Simulation summary

With PBE+D3(BJ), we obtain for WVS4 (space group P-6m2) (+0.5% uniaxial strain along [1-100]) a N(E) within ~0.2 eV of EF of 0.305 states/eV per atom, a spin polarisation near the Fermi level of -38.44 %, a maximum local spin moment of 0.698 Bohr magnetons, a strain energy per atom of 0.233 meV atom⁻¹ and a σ (uniaxial, tension positive) of 1.025 GPa.

In the lab, SnO2 (P42/mnm) shows an electron mass of 0.3 m_e (density-of-states). Calculations on rutile SnO2 with DFT-LDA yield an effective mass of electrons of 0.18 m_e.

With HSE03, we obtain for monoclinic Te11Se (space group C2) ((001)-plane biaxial strain: +2%) a computed band gap Eg of 0.18 eV.

Experimentally, ZrSrO3 (Pnma) has a volume of 13.79 Å³/atom (diffraction). Calculations on tetragonal perovskite ZrSrO3 with SevenNet-l3i5+D3(BJ) (machine-learned potential) yield a V/N of 14.1 Å3/atom.

With DFT (PBEsol), we obtain for In2TeS (space group R-3m) (at 1.5 GPa) a N(E) within ~0.2 eV of EF of 0.497 states/eV per atom and an average vF of 7.180 10⁵ m/s.

With PET-MAD-S 1.6+D3(BJ) (machine-learned potential), we obtain for rhombohedral C3Si3N8 (space group R-3m) a V/N of 6.8 Å3/atom.

As measured, C (R-3m) has a volume of 8.74 Å³/atom (diffraction). With rev-vdW-DF2, we obtain for rhombohedral graphite (C) (starting from R-3m structure 2) a V/N of 8.7 Å3/atom.

Calculations on trigonal Ge6O (space group P-31c) with MACE-MPA-0 (machine-learned potential) yield a heat of formation of 0.11 eV per atom.

With DFT (PBEsol), we obtain for rock-salt ZrN (space group Fm-3m) a N(E) within ~0.2 eV of EF of 0.326 states/eV per atom and an average vF of 10.38 10⁵ m/s.

With revPBE, we obtain for cubic SnNi2Au (space group Fm-3m) a V/N of 15.3 Å3/atom.

Calculations on trigonal In2Au3 (space group P-3m1) ((0001)-plane biaxial strain: -1.2%) with DFT (PBE) yield a N(E) within ~0.2 eV of EF of 0.299 states/eV per atom, a strain energy per atom of 2.958 meV atom⁻¹ and a half-trace of the in-plane stress tensor (compression negative) of -1.671 GPa.

When In (I4/mmm) is measured, the volume is 26.02 Å³/atom (diffraction). Calculations on body-centered tetragonal In with DFT (PBE) yield a V/N of 27.5 Å3/atom.

With WC, we obtain for a 2D slab of MoSeTe a hole effective mass (harmonic mean over directions) of 0.701 m_e.

With PBE+U, we obtain for Ba3CoTa2O9 (space group C2/m) a lattice parameter a of 10.09 angstrom, a unit-cell parameter b of 5.818 angstrom, a lattice parameter c of 7.160 angstrom and an interaxial angle β in the conventional cell of 90.10 degrees.

Calculations on monoclinic Al6PAs5 (space group Pm) ((001)-plane biaxial strain: -1.5%) with r2SCAN meta-GGA yield an effective mass of electrons of 0.31 m_e.

Calculations on monoclinic GaCuI4 (space group P2/m) (at a pressure of 3 GPa) with r2SCAN+D3(BJ) yield a computed band gap Eg of 0.00 eV.